Computed values

tetragonal K2WO4 (No. 121) by r2SCAN meta-GGA → cell volume per atom 25.6 A^3/atom [experiment: K2WO4 (C2/m): volume 18.36 Å³/atom (diffraction)]
monoclinic SrCaY2Au4Zn4 (No. 12) by SOGGA → cell volume per atom 21.3 A^3/atom
orthorhombic Ag3Cl2At (No. 44) by DFT (PBEsol) (remark: doubtful: it relaxed to a cell whose proportions differ from the given one's by over 8%) → cell volume per atom 28.7 A^3/atom
Ta4AlGe (I422) by r2SCAN+SOC → cell volume per atom 16.8 A^3/atom
tetragonal CuAuSn (No. 139) by vdW-DF3-opt2 → cell volume per atom 18.3 A^3/atom
trigonal Li2AgAl3Te6 (No. 157) by DFT (PBEsol) → cell volume per atom 26.1 A^3/atom
monoclinic Zn2Sb2O7 (No. 12) by HSE06 hybrid DFT → cell volume per atom 14.5 A^3/atom
orthorhombic PbCd4Se5 (No. 44) by PET-MAD-S 1.6 (machine-learned potential) → cell volume per atom 30.8 A^3/atom
rhombohedral Li4RaSb2 (No. 166), under biaxial strain of -1% in the (0001) plane by revTPSS → cell volume per atom 25.1 A^3/atom
MoRu3Si2 (P4/mmm) by DFT (PBEsol) → cell volume per atom 12.9 A^3/atom
Li3NbO4 (I4/mmm) by PET-OMat-S+D3(BJ) (machine-learned potential) → cell volume per atom 8.9 A^3/atom [experiment: Li3NbO4 (C2/m): volume 9.48 Å³/atom (300 K, diffraction)]
tetragonal HfTaN (No. 129) by r2SCAN meta-GGA → cell volume per atom 14.1 A^3/atom
tetragonal Cs2IrClBr5 (No. 107) by OFR2 → cell volume per atom 31.7 A^3/atom
chalcopyrite CdSiP2 by TPSS → cell volume per atom 21.5 A^3/atom
trigonal Cd2HgSSe2 (No. 156) by r2SCAN meta-GGA → cell volume per atom 27.9 A^3/atom
tetragonal Cu2InGaSe4 (No. 121) by rMS-RPBEl → cell volume per atom 23.6 A^3/atom
trigonal Hf2ZrCN2 (No. 156), +3% strain applied along the [11-20] axis by HSE06 hybrid DFT → cell volume per atom 12.2 A^3/atom
In3Se2 (C2/m) by PET-OMAD-S (machine-learned potential) → cell volume per atom 25.7 A^3/atom
trigonal SrCaAu2P2 (No. 164) by PET-OMAD-S (machine-learned potential) → cell volume per atom 21.3 A^3/atom
tetragonal BeAg2SnTe4 (No. 121) by PET-OMat-S (machine-learned potential) → cell volume per atom 31.0 A^3/atom
tetragonal YInO2S (No. 99) by optB88-vdW → cell volume per atom 18.2 A^3/atom
trigonal Hf3PtS3Se5 (No. 156), under biaxial strain of -2% in the (0001) plane by r2SCAN+rVV10 → cell volume per atom 22.6 A^3/atom
hcp In by vdW-DF-cx → cell volume per atom 26.8 A^3/atom [experiment: In (I4/mmm): volume 26.02 Å³/atom (diffraction)]
tetragonal Hf3Nb5Ru4 (No. 139), +1% strain applied along the [001] axis by DFT (PBEsol) → cell volume per atom 16.9 A^3/atom